{"compound": "protactinium chloride (PaCl4)", "space_group": "I41/amd, no. 141", "method": "r2SCAN meta-GGA", "largest on-site spin moment [Bohr magnetons]": 1.035}
{"compound": "F4HLi5", "space_group": "R-3m, no. 166", "system": "zinc incorporated on the lithium sublattice (Zn_Li) (site 2 of 3), 1 of 20 replaced", "method": "r2SCAN meta-GGA", "remark": "doubtful", "largest on-site spin moment [Bohr magnetons]": 0.062}
{"compound": "Cs3SO4F", "space_group": "P-43m", "system": "neutral H interstitial, 36-atom cell", "method": "BLYP", "remark": "doubtful: differences from other cells or methods may come from unequal k-meshes, smearings or other settings", "largest on-site spin moment [Bohr magnetons]": 0.368}
{"compound": "GdNbO4", "space_group": "P2/c", "system": "(010) surface, 10.9 Å film", "method": "HSE03", "largest on-site spin moment [Bohr magnetons]": 6.935}
{"compound": "calcium ruthenium copper oxide (Ca2RuCuO6)", "space_group": "R3, no. 146", "method": "DFT (PBEsol)", "largest on-site spin moment [Bohr magnetons]": 1.103}
{"compound": "NiO3Se", "space_group": "Pnma, no. 62", "method": "HISS", "remark": "not the ground state", "largest on-site spin moment [Bohr magnetons]": 1.795, "experiment": "ordered moment = 2.11 μB (for Ni, 2.3 K, neutron powder diffraction)"}
{"compound": "lanthanum manganese gallium sulfide (La3MnGaS7)", "space_group": "P63, no. 173", "method": "r2SCAN meta-GGA", "remark": "not the ground state", "largest on-site spin moment [Bohr magnetons]": 4.404}
{"compound": "LiSc2NbO6", "space_group": "R3", "system": "Mo substituting for Nb, 1 in 4", "method": "r2SCAN+D3(BJ)-ATM", "remark": "doubtful: differences from other cells or methods may come from unequal k-meshes, smearings or other settings", "largest on-site spin moment [Bohr magnetons]": 0.525}